crystal, symmetry, system, functional, remark, result, observed
Ba3CaIr2O9, "P-3m1, trigonal", "neutral Ba vacancy (site 2 of 2), 30-site supercell", r2SCAN+rVV10, doubtful, D(E) averaged from about 0.4 eV below to about 0.4 eV above EF 0.312 states/eV per atom; spin polarization around the Fermi energy -42.50 %; total spin magnetic moment of the cell 4.009 μ_B; maximum spin magnetic moment on a single atom 1.031 μ_B, -
Pt12ScSn3, "P4/mmm, tetragonal", "neutral Pt vacancy (site 5 of 5), 32-site supercell", r2SCAN+D3(BJ)-ATM, -, D(E) averaged from about 0.4 eV below to about 0.4 eV above EF 0.415 states/eV per atom, -
BBe2F2KO3, "R32, rhombohedral", -, DFT-LDA, -, calculated largest eigenvalue gap in the neighborhood of the Fermi level 6.037 eV; calculated HOMO-LUMO gap 6.037 eV, optical gap = 8.43 eV (UV absorption edge)
kyanite (Al2O5Si), -, "Si-site Bi (site 1 of 2), 1/4 substitution", HLE16, -, total spin magnetic moment of the cell 0.999 μ_B; maximum spin magnetic moment on a single atom 0.253 μ_B, -
Nb3S4, "P63/m, hexagonal", "S-site O (6-fold site), 1/16 substitution", hybrid DFT (HSE06), doubtful: it includes the strain energy of another functional's geometry, energy of substitution -0.13 eV, -
BaBrN3, "P21/m, monoclinic", -, RS-DDH, -, threshold energy for strong absorption (10 per micrometer) 6.678 eV; power reflection coefficient at 589 nm 8.836 %; real refractive index (589 nm) 1.846; Im(ñ) at 589 nm 0.000; real refractive index (193 nm) 2.560; Im(ñ) at 193 nm 0.018, -
MoZr5 (101), "P4/mmm, tetragonal", film 9.5 angstroms in thickness, r2SCAN+SOC, -, WF 3.35 eV, -
Ba2CaO6Re (100), "I4/m, tetragonal", film 5.9 angstroms in thickness, DFT (r2SCAN), -, nearest-neighbor distance averaged over all atoms 2.098 angstrom; distance between the top and bottom atomic planes of the slab 4.950 angstrom; minimum distance between any two atoms 1.785 angstrom, -